Calculated properties

TaTe2 (Pnma, No. 62) was studied in PBE+D3(BJ), where its density of states within about 0.4 eV of the Fermi level equals 0.487 states/eV per atom.
GdRe4Si6 (I-42m, No. 121) was studied in PBE+U, where its largest spin moment on one atom equals 6.890 μB.
Within LDA (VWN), hexagonal Pt2Si is found to have a density of states within about 0.2 eV of the Fermi level of 0.198 states/eV per atom.
Within PET-OMAD-S+D3(BJ) (machine-learned potential), In2TeSe (R3m, No. 160) (remark: without LO-TO splitting) is found to have a top optical phonon of 214 cm⁻¹.
HfSnS4 (I-4, No. 82) was studied in MACE-MPA-0 (machine-learned potential), where its elastic constant C44 equals 4.45 GPa, its Poisson's ratio (Hill average) equals 0.185, its longitudinal speed of sound in a polycrystal equals 1.823 km/s, its transverse speed of sound in a polycrystal equals 1.133 km/s and its elastic Debye temperature equals 116.9 K.
Within WC, a sheet of PbSnO2 is found to have a hole mass (harmonic mean over directions) of 2.761 m_e.
Measurements on unstrained NbN (P63/mmc) find a volume of 10.55 Å³/atom (diffraction). delta′-NbN (P63/mmc) (+3% biaxial strain in the (0001) plane) was studied in LDA, where its volume equals 10.6 Å³ per atom.
Within SevenNet-l3i5 (machine-learned potential), GaAlN2 (Cm, No. 8) (Cm order with 50% unlike pairs) is found to have an energy of formation of -0.98 eV per atom.